| Compound | Symmetry | Case | Functional | Remark | Theoretical band-gap energy [eV] | observed |
|---|---|---|---|---|---|---|
| SeTeW | - | sheet | r2SCAN | - | 0.0 | - |
| ordered Hf0.75Zr0.25O2 | No. 38 | +1.5% biaxial strain in the (001) plane | HSE06@PBE | - | 6.1 | - |
| PbSrZr2O6 | I-42m | - | revPBE | - | 3.4 | - |
| MoS3TaTe | No. 156 | - | r²SCAN+rVV10 | - | 0.0 | - |
| ordered RuGe0.2Si0.8 | No. 166 | - | PBEsol | - | 0.0 | - |
| ordered In0.5Ga0.5Se | No. 160 | - | HSE06@PBE | - | 1.0 | - |
| Fe3O10P2 | No. 12 | +1% uniaxial strain along [100] | BLYP | - | 0.0 | - |
| Al2InS6Sc | No. 8 | - | LAK | - | 2.1 | - |
| As2STe2 | No. 8 | - | LDA | doubtful: the gap is so narrow that the bands may be crossed or inverted | 0.1 | - |
| wurtzite SZn | - | - | HSE06 | - | 3.5 | band gap = 3.89 eV (2H) |
| S | No. 55 | +2% uniaxial strain along [001] | WC | - | 0.0 | unstrained S (Fddd): band gap = 2.65 eV (298 K) |
| ordered LiTa0.5Nb0.5O3 | No. 146 | - | HSE06 | - | 5.0 | - |
| chlorargyrite (AgCl) | - | -3% biaxial strain in the (111) plane | GW (G0W0@PBE) | - | 2.3 | unstrained AgCl (Fm-3m): band gap = 3.0 eV |
| InAl3N4 | Cm | +3% uniaxial strain along [010], other dimensions held | HSE06@PBE | - | 3.4 | - |
| AlB2N2Sb | No. 8 | - | HSE06 | - | 0.7 | - |
| Ba2O6SnTi | No. 38 | - | WC | - | 2.2 | - |
| NaNbO3 | No. 160 | +2.4% biaxial strain in the (0001) plane | PBE0 | - | 4.5 | unstrained NaNbO3 (perovskite, Pbcm): band gap = 3.3 eV |
| GaHPbSn | No. 156 | - | HSE06 | - | 0.0 | - |
| KLaO6Ti2 | No. 38 | +3% uniaxial strain along [100], other dimensions held | PBEsol | - | 1.9 | - |
| La2Mn2I | P-6m2 | +4.5% shear strain between [1-100] and [0001] | PBEsol | - | 0.0 | - |
| Cs2ClBr | P4mm | -1% biaxial strain in the (001) plane | PBE0@PBE | - | 6.4 | - |
| PbGe | F-43m | - | RPBE | - | 0.0 | - |
| InO4V | No. 63 | - | LDA | - | 3.2 | - |
| FeTe2Zr6 | No. 189 | +0.75% shear strain between [0001] and [11-20] | r2SCAN | - | 0.0 | - |
| γ-HTi | No. 131 | - | RPBE | - | 0.0 | - |
| Fe2PtRu | No. 123 | +1% biaxial strain in the (001) plane, other dimensions held | PBEsol | - | 0.0 | - |
| ordered ZnSe0.4Te0.6 | No. 119 | +3% uniaxial strain along [001] | AM05 | - | 0.8 | - |
| ordered SnS0.5Se0.25Te0.25 | No. 47 | on the lattice of Cd4S2SeTe | r2SCAN | - | 0.0 | - |
| Pb3Si5Ge8 | Pmm2 | - | r2SCAN | - | 0.0 | - |
| clausthalite (PbSe) | - | - | PBEsol | - | 0.2 | band gap = 0.27 eV (powder, diffuse reflectance) |
| CaMn2O3 | Cmmm | on the lattice of SrMn2O3 | PBE | - | 0.0 | - |
| alpha-Si3N4 | P31c | - | PBE0@PBE | - | 6.8 | optical gap = 5.6 eV (powder, diffuse reflectance edge) |